First-principles data

Measurements on unstrained GaInZn3O6 (R-3m) find an electron mass of 0.2 m_e (Seebeck coefficient against carrier density). DFT (PBE) predicts that GaInZn3O6 (No. 160) (under uniaxial strain of +1% in the [0001] direction) (remark: doubtful: the differences between the cells may be largely numerical noise or rounding) has an electron band mass of 0.17 mₑ.
DFT (PBEsol) predicts that Al3PAs2 (No. 44) (remark: doubtful) has an electron band mass of 0.31 mₑ.
DFT (r2SCAN) predicts that ScYB4N6 (No. 8) has an electron band mass of 1.11 mₑ.
MS2 gives lithium aluminum hexahydride (No. 148) ([0001] axis strained by +3%, remaining dimensions unchanged) an electron band mass of 0.65 mₑ.
PBE+D4 predicts that Cu7AuO4 (No. 12) (remark: doubtful: the gap is so narrow that the bands may be inverted) has an electron band mass of 1.56 mₑ.
DFT (LDA) gives GeSi5N8 (No. 82) (under uniaxial strain of +1.5% in the [110] direction) (remark: doubtful) an electron band mass of 0.68 mₑ.
In the lab, ZnO (P63mc) shows an electron mass of 0.26 m_e (average over directions if wurtzite). DFT (r2SCAN) predicts that zinc oxide has an electron band mass of 0.19 mₑ.
DFT (r2SCAN) gives Hf2GeSiO8 (No. 35) (strained +3.6% in shear between [001] and [100]) an electron band mass of 0.76 mₑ.
r²SCAN+rVV10 predicts that In8P5As3 (No. 6) has an electron band mass of 0.04 mₑ.
DFT (PBE) predicts that In2Zn2CdO6 (No. 160) has an electron band mass of 0.12 mₑ.
rVV10 gives Ge4STeSe2 (No. 6) (under biaxial strain of -1% in the (001) plane) (remark: doubtful) an electron band mass of 0.26 mₑ.
PBE+D2 predicts that SnZnO2 (No. 99) (remark: doubtful) has an electron band mass of 0.32 mₑ.